Calculated properties

[DFT-PBEsol] ZrNb5 in C2/m, No. 12: volume per atom = 18.2 Å3/atom
[r2SCAN+D4] Mg2Si2P3As in C2, No. 5: volume per atom = 21.2 Å3/atom
[DFT-r2SCAN] Pd2Si3 in P63/mmc, -1.2% uniaxial strain along [0001]: volume per atom = 15.7 Å3/atom
[r2SCAN+rVV10] CoPt3O6 in Cmmm, No. 65, at 8 GPa (remark: not the ground state): volume per atom = 10.7 Å3/atom
[DFT-HSE06] L10 MnNi in P4/mmm (remark: doubtful: it relaxed to a cell whose proportions differ from the given one's by over 8%): volume per atom = 12.9 Å3/atom; vs measured: volume 11.89 Å³/atom (diffraction)
[DFT-PBEsol] Mo4W in P-1: volume per atom = 15.4 Å3/atom
[LAK] NaCl-type ScS, -2.25% uniaxial strain along [001]: volume per atom = 17.9 Å3/atom; vs measured: unstrained ScS (Fm-3m): volume 17.23 Å³/atom (diffraction)
[PET-OMat-S (machine-learned potential)] Nb2IrPt5 in I4/mmm, No. 139: volume per atom = 15.9 Å3/atom